## ZrHfN$_{2}$ (space group Pmma, no. 51), N-site Cl (ClN) (next to 4 Hf and 2 Zr), 1 in 16
DFT (PBEsol) results
length of lattice vector a: 5.487 Å
cell parameter along the b axis: 3.165 Å
cell length c: 5.487 Å
average of the 6 shortest interatomic distances from the doping site: 2.446 Å
change in cell volume per atom: 2.842 %

## Sc3InN4 (space group C2/m)
r2SCAN meta-GGA results
m$_{e}$*: 0.38 m_e

## TiAg$_{4}$S$_{4}$ (space group I-42m, no. 121), (100) face, 8.8 Å film
DFT (PBE) results
ionisation energy: 5.3 eV

## Zn$_{2}$Li$_{2}$AsP (space group P-4m2, no. 115)
DFT (PBE) results
m$_{e}$*: 0.10 m_e

## SnSi2CGe2 (space group P3m1), (11-20) surface, 3.8 Å film
HSE06 hybrid DFT results
ionisation energy: 5.3 eV

## BiNbLi$_{2}$O$_{6}$ (space group R3, no. 146), Nb-site Mo (MoNb), 1 in 4
WC results
remark: doubtful
total spin magnetic moment of the cell: 0.454 Bohr magnetons
maximum atom-resolved spin moment: 0.032 Bohr magnetons

## Cd$_{2}$SiGeAs$_{4}$ (space group I-4, no. 82), neutral antisite As on the Cd sublattice (AsCd) (site 1 of 2), 32-atom cell, from the pure elements
PBEsol+D3(BJ) results
remark: doubtful: it includes the strain energy of another functional's geometry
defect formation energy: 1.7 eV

## In$_{2}$NAs (space group R3m, no. 160), (11-20) face, 5.8 Å film
DFT (PBEsol) results
specific surface energy: 0.6 J/m²

## zinc blende cadmium sulphide, (110) face, 12.4 Å film
DFT (PBE) results
ionisation energy: 6.0 eV
lab value: CdS (phase not stated): ionisation energy 6.7 eV (single crystal, (110) face, 1x1 surface)

## Mo$_{2}$Ta$_{2}$CN$_{3}$ (space group P3m1, no. 156)
DFT (PBEsol) results
length of lattice vector a: 2.903 Å
cell length c: 11.42 Å

## CuIr (space group R-3m, no. 166), neutral B interstitial (B$_{\mathrm{i}}$), 32-atom cell, Cu-rich
DFT (PBEsol) results
defect formation energy: 0.0 eV

## WTi$_{2}$Ge$_{6}$ (space group C222, no. 21), (001) face, 13.4 Å film
DFT (PBEsol) results
specific surface energy: 1.7 J/m²

## M'-type yttrium tantalate
DFT (PBEsol) results
remark: doubtful: it includes the strain energy of another functional's geometry
formation enthalpy: -3.4 eV/atom
lab value: formation enthalpy -2067 kJ/mol (M' monoclinic, powder, 298 K, oxide melt solution calorimetry with literature oxide enthalpies)

## rock salt mercuric sulfide
DFT (PBEsol) results
length of lattice vector a: 5.464 Å
mass per unit volume: 9.473 g/cm³
average nearest-neighbor distance: 2.732 Å
average distance from Hg to its 6 nearest neighbors: 2.732 Å
lab value: HgS (trigonal, red, P3121): density 8.1 g/cm³ (293 K)

## Os$_{8}$Sc$_{3}$Lu (space group P3m1, no. 156)
PET-OMat-S (machine-learned potential) results
V/N: 17 A^3/atom

## Co6Pd (space group C2/m), (100) surface, 4.2 Å film
vdW-DF-C09 results
workfunction: 4.4 eV